First-principles data

AM05 run on cubic spinel CuRh2O4 finished: maximum site-projected spin moment = 0.137 Bohr magnetons; vs experimental value: CuRh2O4 (I41/amd): ordered moment = 0.56 μB (for Cu, reduced by quantum fluctuations, at 4 K, by neutron diffraction, on a powder)
GGA-PBEsol run on Rb2MnSe2 in Ibam finished: maximum site-projected spin moment = 4.126 Bohr magnetons
GGA-PBEsol run on BaCoF4 in Cmc2_1, -0.5% isotropic strain within the (001) plane finished: maximum site-projected spin moment = 2.677 Bohr magnetons, strain energy = 0.307 meV atom⁻¹, average of the two in-plane principal stresses (tension taken as positive) = -0.435 GPa; vs experimental value: unstrained BaCoF4 (Cmc21): ordered moment = 3.4 μB (for Co, 4.7 K)
PBE+U run on K3YV2O8 in P-3m1 finished: maximum site-projected spin moment = 0.000 Bohr magnetons
GGA-PBEsol run on VNbO4 in Cmmm, at 10 GPa (remark: doubtful: differences from other cells or methods may come from unequal k-meshes, smearings or other settings) finished: maximum site-projected spin moment = 1.117 Bohr magnetons
r²SCAN run on CuMnRh2F12 in P-1 (remark: not the ground state) finished: maximum site-projected spin moment = 2.891 Bohr magnetons
GGA-PBEsol run on Pb3SnRu2O9 in P4/mmm, +1.5% biaxial strain in the (110) plane, other dimensions held finished: maximum site-projected spin moment = 1.299 Bohr magnetons, average of the two in-plane principal stresses (tension taken as positive) = 5.533 GPa
GGA-PBE run on Co20In3B6 in Fm-3m finished: maximum site-projected spin moment = 1.220 Bohr magnetons
HSE run on MnO2 in Pnnm finished: maximum site-projected spin moment = 2.835 Bohr magnetons; vs experimental value: MnO2 (P42/mnm): ordered moment = 2.34 μB (for Mn)
GGA-PBEsol run on RuPdGe in P4/nmm (remark: doubtful) finished: maximum site-projected spin moment = 0.264 Bohr magnetons
r²SCAN run on Na2CoSi2O6 in Fdd2 finished: maximum site-projected spin moment = 2.650 Bohr magnetons
GGA-PBE run on SrMnSbF in P4/nmm, +1.5% biaxial strain in the (001) plane finished: maximum site-projected spin moment = 4.321 Bohr magnetons
GGA-PBEsol run on CdMnSeTe in R3m, AFM stacking of FM (10-10) layers finished: maximum site-projected spin moment = 4.171 Bohr magnetons, energy relative to the FM-initialized state = -88.24 meV per Mn atom
PW91 run on MnCo3PbGa3 in R3 finished: maximum site-projected spin moment = 3.053 Bohr magnetons
PBE+U run on Na2CuMnF7 in Imma finished: maximum site-projected spin moment = 3.860 Bohr magnetons
PBE+U run on MnAuFeO4 in Pnma finished: maximum site-projected spin moment = 4.260 Bohr magnetons
PBE0 run on VSeO4 in P21/c, spins ferromagnetic finished: maximum site-projected spin moment = 1.041 Bohr magnetons
r²SCAN run on Na5Ni9O16 in P2/m finished: maximum site-projected spin moment = 1.590 Bohr magnetons
GGA-PBE run on Mn2SbBi in Amm2 finished: maximum site-projected spin moment = 3.300 Bohr magnetons
HSEsol run on 3C-BaRuO3 finished: maximum site-projected spin moment = 1.102 Bohr magnetons
LDA run on VCl2 in C2/m, applied [010]–[001] shear of +4.5% finished: maximum site-projected spin moment = 2.326 Bohr magnetons, strain energy = 1.473 meV atom⁻¹, τ_shear = 0.566 GPa
GGA-PBE run on CuIn2Al3O8 in Cm, +0.8% isotropic strain within the (001) plane finished: maximum site-projected spin moment = 0.091 Bohr magnetons, strain energy = 1.079 meV atom⁻¹, average of the two in-plane principal stresses (tension taken as positive) = 1.912 GPa
GGA-PBE run on Li2CoTiO4 in P1, P1 ordered phase (remark: not the ground state; doubtful) finished: maximum site-projected spin moment = 2.496 Bohr magnetons, relative energy E_rel (reference: C2/m ordering) = 18.59 meV atom⁻¹
GGA-PBEsol run on CoCl2, sheet finished: maximum site-projected spin moment = 2.524 Bohr magnetons
LDA run on Na6MnCl8 in Fm-3m, +3% uniaxial strain along [110] finished: maximum site-projected spin moment = 4.575 Bohr magnetons
PBE+U run on SrCo4InO7 in Cmc2_1 finished: maximum site-projected spin moment = 2.950 Bohr magnetons
r²SCAN run on Na3Cr4O8 in Pmmn finished: maximum site-projected spin moment = 2.750 Bohr magnetons
PBE+U run on RbMnO2 in P1 finished: maximum site-projected spin moment = 3.830 Bohr magnetons
PW91 run on Hf2TiVO8 in Cm finished: maximum site-projected spin moment = 0.959 Bohr magnetons
GGA-PBE run on Mn3Co6Ga2Ge in P-3m1, -4.5% uniaxial strain along [11-20] finished: maximum site-projected spin moment = 2.830 Bohr magnetons, σ (uniaxial, tension positive) = -10.89 GPa
GGA-PBEsol run on Co3Zn2O8 in P6_3mc, +1% isotropic strain within the (0001) plane finished: maximum site-projected spin moment = 0.611 Bohr magnetons, strain energy = 1.743 meV atom⁻¹, average of the two in-plane principal stresses (tension taken as positive) = 3.390 GPa
GGA-PBEsol run on Cd2Mn2SeTe3 in Cm finished: maximum site-projected spin moment = 4.158 Bohr magnetons